DFT results

Ir₃PtGa₄ (No. 123) by vdW-DF2 => formation energy -0.23 eV per atom
Al₅NP₃As (No. 44) by GGA-PBEsol (remark: without LO-TO splitting) => highest zone-center phonon frequency 509 cm⁻¹
GdGa₃O₆ (No. 146) by r²SCAN => calculated band gap 3.47 eV
VMoN₂ (No. 38) by HSE => calculated band gap 0.00 eV
Ba₂CaAl₂As₄ (No. 12) by r²SCAN => bulk modulus 45 GPa
CsRbMg2Bi2 (P4mm) by GGA-PBEsol => elastic Debye temperature 145.5 K
CdZn₃SeTeS₂ (No. 38) by r²SCAN => formation energy -0.79 eV per atom
B2 CoGa (No. 221) by r²SCAN+rVV10 => volume 11.4 Å³ per atom [experimental value: volume 11.98 Å³/atom (diffraction)]